Simulation summary

* chromium heminitride (Cr2N) [P-31m]: r2SCAN a-axis lattice constant 4.856 angstrom; vs observed: a = 4.818, c = 4.49 Å (hexagonal)
* Cu3Mg(OH)6Cl2 [P-3m1]: revTPSS a-axis lattice constant 6.234 angstrom, cell parameter along the c axis 5.803 angstrom; vs observed: a = 6.273, c = 5.747 Å (293 K, diffraction)
* MgFe2O4 [Imma]: HSEsol a-axis lattice constant 5.865 angstrom, b-axis lattice constant 5.871 angstrom, cell parameter along the c axis 8.283 angstrom
* cementite-type Pd3Si: PBE a-axis lattice constant 5.874 angstrom, b-axis lattice constant 7.624 angstrom, cell parameter along the c axis 5.307 angstrom; vs observed: a = 5.735, b = 7.555, c = 5.26 Å (diffraction, on the paper's own axes)
* full-Heusler Co2FeSi: r2SCANh a-axis lattice constant 5.595 angstrom; vs observed: a = 5.645 Å (powder XRD)
* LaRu4Sb12 [Im-3]: PBEsol a-axis lattice constant 9.267 angstrom; vs observed: a = 9.278 Å (filled skutterudite, high-pressure synthesis)
* cubic Laves phase GdRh2: PBE0 a-axis lattice constant 7.510 angstrom; vs observed: a = 7.514 Å (C15 Cu2Mg type)
* cristobalite-type BPO4 [I-4]: BEEF-vdW a-axis lattice constant 4.398 angstrom, cell parameter along the c axis 6.706 angstrom; vs observed: a = 4.342, c = 6.645 Å (tetragonal)
* CuCd(SeO3)2 [P21/c]: r2SCAN+rVV10 a-axis lattice constant 7.480 angstrom, b-axis lattice constant 10.288 angstrom, cell parameter along the c axis 7.225 angstrom, β 93.55 degrees
* Pr2Te4O11 [C2/c]: PBEsol a-axis lattice constant 12.608 angstrom, b-axis lattice constant 5.233 angstrom, β 105.72 degrees
* SiS2-type beryllium dichloride: PBEsol a-axis lattice constant 5.710 angstrom, b-axis lattice constant 10.470 angstrom, cell parameter along the c axis 5.199 angstrom; vs observed: a = 5.285, b = 9.807, c = 5.227 Å (diffraction, on the paper's own axes)
* hcp holmium: LAK a-axis lattice constant 3.626 angstrom, cell parameter along the c axis 5.859 angstrom; vs observed: a = 3.577, c = 5.616 Å (hcp)
* manganese bismuth telluride (Bi2MnTe4) [R-3m]: PBE0 a-axis lattice constant 4.334 angstrom, cell parameter along the c axis 42.860 angstrom; vs observed: a = 4.314, c = 40.741 Å
* iridium trisilicide (IrSi3) [P6_3mc]: vdW-DF2 a-axis lattice constant 4.891 angstrom, cell parameter along the c axis 6.820 angstrom; vs observed: a = 4.35, c = 6.63 Å (hexagonal)
* LaTi2Al20 [Fd-3m]: RPBE a-axis lattice constant 14.854 angstrom; vs observed: a = 14.771 Å (298 K, diffraction)
* La4InSbS9 [P4_12_12]: LDA a-axis lattice constant 10.067 angstrom, cell parameter along the c axis 27.846 angstrom; vs observed: a = 10.273, c = 28.312 Å (293 K, diffraction)